Calculated properties

Task: estimate the SCAN result for Ta4Pt3 (P6/mmm).
Answer: N(E) within ~0.2 eV of EF 0.533 states/eV per atom

Task: estimate the r2SCAN result for Cs₃NaPd₂H₄ (Amm2, no. 38).
Answer: formation energy -0.3 eV/atom

Q: What does r2SCAN give for rock-salt mercuric oxide (Fm3̄m, no. 225) (relaxed from the rocksalt structure)?
A: The reflectance at 589 nm is 28.77 %, the refractive index n (λ = 589 nm) is 2.843, the absorption index k at 589 nm is 1.094, the refractive index n (λ = 193 nm) is 1.382 and the absorption index k at 193 nm is 1.422.
Measurements on HgO (phase not stated) find a refractive index of 2.37 (at 589 nm, lower of two listed values).

Q: What does PBEsol give for Mg₃CdF₈ (Cmmm, no. 65) (remark: without LO-TO splitting)?
A: The highest Γ-point phonon frequency is 509 cm^-1.

Q: What does HSE06 give for Sr₄Ru₂CoNiSi₄ (Aem2, no. 39) (remark: doubtful: it includes the strain energy of another functional's geometry)?
A: The energy relative to the I4̄2m ordering is 14.51 meV per atom.

Task: estimate the PBEsol result for SrY₂Cl₈ (P4/mmm, no. 123).
Answer: formation energy -2.3 eV/atom

Task: estimate the PBEsol result for RbPbI₃ (rubidium lead iodide) (R3̄c, no. 167).
Answer: lowest zone-centre optic mode frequency (negative when imaginary) -29.26 cm^-1

Task: estimate the r²SCAN+rVV10 result for Mo₄SeTe₇ (P3m1, no. 156) ((0001) in-plane biaxial strain of -3.6%).
Answer: lattice constant a 3.389 Å, lattice constant c 28.67 Å, D_calc 7.896 g/cm3, mean nearest-neighbour distance 2.672 Å, shortest Te–neighbor distance in the first coordination shell 2.697 Å and longest Te–neighbour distance in the first coordination sphere 2.706 Å

Q: What does MACE-MPA-0 (machine-learned potential) give for CaIr₂In₂ (P2₁/m, no. 11)?
A: The bulk elastic modulus is 82 GPa.

Task: estimate the HSE06 result for LaSb (lanthanum antimonide) (P4/mmm, no. 123) (remark: doubtful: it relaxed to a cell whose proportions differ from the given one's by over 8%).
Answer: N(E) within ~0.2 eV of EF 0.344 states/eV per atom and ⟨vF⟩ 5.237 10⁵ m/s

Task: estimate the PBEsol result for Cs₂HgSe₂ (C2/m, no. 12).
Answer: volume 42 Å^3/atom
Experimentally, Cs2HgSe2 (Pbam) has a volume of 39.83 Å³/atom (100 K, diffraction).

Task: estimate the r2SCAN result for Fe₂Pd₁₂ZnHg (I4/mmm, no. 139) (AFM, alternating (101) planes).
Answer: N(E) within ~0.4 eV of EF 0.877 states/eV per atom and highest spin moment of any atom 3.532 μB

Q: What does PBEsol give for YLa₂O₄Cl (P4/mmm, no. 123)?
A: The lowest zone-centre optic mode frequency (negative when imaginary) is 33.00 cm^-1.

Q: What does r2SCAN give for V₃Pd₇ (C2/m, no. 12) (AFM, alternating (010) planes)?
A: The total magnetic moment per atom is 0.0 Bohr magnetons per atom.

Q: What does optPBE-vdW give for ZrRuFeSi (F-43m)?
A: The calculated direct band gap is 0.299 eV.

Q: What does HSE06 give for ZnRhSi₂ (P4/nmm, no. 129) (uniaxial strain ε = +1.5% along [010])?
A: The volume is 14 Å^3/atom.